First-principles data

As measured, CdTe (F-43m) has an electron affinity of 4.5 eV (300 K). vdW-DF predicts that the (110) facet of CdTe (film thickness 4.6 Å) has an EA of 3.09 eV.

In the lab, MnLi2O2 (P-3m1) shows a volume of 9.38 Å³/atom (diffraction). rigid-ion Morse (force field) predicts that 1T-MnLi₂O₂ has an average volume per atom of 9.3 Å³/atom.

PBEsol gives hexagonal Pd₆SiGe₂ (P-6) an average volume per atom of 14.5 Å³/atom.

SCAN gives TaNbP2 (Imm2) a calculated E_gap (HOMO-LUMO) of 0.000 eV.

PBE predicts that a (110) film of NiAl (about 14 Å thick, with Mg for the outermost Al) has a DOS within ~0.2 eV of EF of 0.447 states/eV per atom.

PBE+D3(BJ) predicts that a sheet of HfSSe (P3m1) (5 layers) has an EA of 5.11 eV.

PBEsol predicts that trigonal GaIn₂Te₂Se (P3m1) has a bulk elastic modulus of 50 GPa.

r2SCAN gives triclinic InSbTe₃ (P-1) a DOS within ~0.4 eV of EF of 0.350 states/eV per atom.